MgHgZn2Se4 in I-42m / r2SCAN+rVV10 / mass per unit volume: 5.62 g/cm3 / energy relative to competing phases: 29 meV atom⁻¹ / cohesive energy (E_coh): 2.91 eV per atom
Ruddlesden-Popper barium orthostannate in I4/mmm / r2SCAN+rVV10 / net magnetization: 0.00 Bohr magnetons per atom
La3Bi3O11 in Pn-3 / HSE06 / mass per unit volume: 7.99 g/cm3 / energy relative to competing phases: 141 meV atom⁻¹
palladium(II) selenide in P42/m / r2SCAN+rVV10 / volume: 19.8 Å³ per atom; vs observed: PdSe (P42/mbc): volume = 19.50 Å³/atom (153 K, diffraction)